Relaxed structures from a DFT study of interstitial Mo in BN (F-43m)

They can include metastable forms and reference structures, such as a clean host or a free molecule. Learned potentials proposed many of the starting structures, and made any amorphous part.

A periodic cell (B64MoN64, charge +1, net moment 1 μB), relaxed in r2SCAN with forces of up to 0.39 eV/Å left:
129
Lattice="-7.2194 0 7.2194 0 7.2194 7.2194 -7.2194 7.2194 0" pbc="T T T"
B -1.797 1.766 0.057
B -3.615 1.79 1.825
B -0.021 1.799 1.791
B -5.399 3.618 1.799
B -1.816 3.604 1.804
B -7.191 5.439 1.782
B -9.018 7.208 1.818
N -2.711 2.701 2.708
N -4.501 4.517 2.703
N -6.298 6.33 2.698
N -8.123 8.119 2.705
B -7.121 3.678 3.543
B -5.402 1.806 3.61
B -3.607 3.611 3.611
B -0.033 3.616 3.605
B -5.399 5.423 3.603
B -1.817 5.418 3.617
B -8.976 5.489 3.574
B -10.826 7.216 3.615
B -7.207 7.232 3.604
B -9.026 9.021 3.61
B -5.507 9 3.584
B -3.647 7.189 3.653
N -4.508 2.707 4.512
N -6.279 4.54 4.5
N -2.711 4.511 4.518
N -4.54 6.29 4.525
N -8.078 6.359 4.501
N -9.924 8.119 4.513
N -6.334 8.108 4.515
N -8.128 9.925 4.513
B -8.724 3.952 5.276
B -7.182 1.805 5.416
B -5.402 3.611 5.415
B -3.616 5.397 5.431
B -0.02 5.43 5.422
B -10.796 5.455 5.437
B -7.169 5.461 5.408
B -12.627 7.22 5.422
B -9.012 7.231 5.417
B -5.453 7.182 5.424
B -10.825 9.023 5.417
B -7.227 9.022 5.418
B -9.026 10.83 5.419
B -5.504 10.854 5.436
B -1.799 7.168 5.455
B -3.575 8.65 5.8
N -6.309 2.707 6.318
N -4.515 4.503 6.327
N -9.918 6.339 6.338
N -6.323 6.309 6.331
N -11.727 8.122 6.316
N -8.118 8.121 6.319
N -9.924 9.925 6.32
N -6.333 9.924 6.331
N -8.123 11.734 6.319
N -8.053 4.551 6.37
N -2.708 6.273 6.364
N -4.633 8.016 6.423
B -7.212 3.595 7.232
B -12.62 5.417 7.213
B -9.032 5.424 7.238
B -5.421 5.397 7.23
B -14.426 7.223 7.218
B -10.821 7.22 7.22
B -7.231 7.213 7.228
B -12.628 9.019 7.22
B -9.013 9.024 7.21
B -10.826 10.825 7.223
B -7.207 10.837 7.208
B -9.018 12.623 7.233
B -3.614 7.138 7.304
B -5.453 9.018 7.26
B -3.645 10.785 7.254
N -8.131 2.7 8.119
N -9.932 4.499 8.115
N -6.335 4.503 8.118
N -11.722 6.32 8.117
N -8.13 6.31 8.13
N -13.532 8.124 8.117
N -9.919 8.102 8.1
N -6.324 8.108 8.131
N -11.732 9.924 8.121
N -8.081 9.937 8.083
N -9.923 11.735 8.12
N -6.298 11.741 8.108
N -8.11 13.542 8.115
N -4.525 6.284 8.155
N -2.707 8.073 8.169
N -4.542 9.914 8.151
B -5.472 3.593 8.984
B -10.827 5.417 9.024
B -7.237 5.409 9.033
B -12.621 7.226 9.022
B -9.032 7.203 9.017
B -5.421 7.211 9.045
B -10.8 9.001 8.984
B -7.169 9.033 8.98
B -8.977 10.867 8.955
B -10.82 12.63 9.031
N -9.765 9.855 9.712
N -8.142 4.514 9.925
N -9.932 6.325 9.939
N -6.335 6.321 9.937
N -11.721 8.137 9.941
N -8.057 8.073 9.89
N -4.515 8.111 9.937
N -13.592 9.919 9.889
N -6.279 9.939 9.9
N -11.818 11.79 9.867
N -8.085 11.765 9.892
N -9.922 13.538 9.922
B -8.727 9.164 10.496
B -5.47 5.455 10.848
B -7.212 7.209 10.846
B -11.321 10.867 10.773
N -12.038 10.005 11.648
N -7.949 10.005 11.65
N -8.132 6.32 11.739
N -6.309 8.121 11.731
Mo -10.013 9.941 11.737
N -13.591 11.768 11.738
N -11.73 13.534 11.733
N -9.753 11.954 11.802
N -10.053 7.933 11.912
N -8.12 8.128 13.53
N -11.718 11.713 13.519
N -13.531 13.54 13.533
N -10.055 9.739 13.737
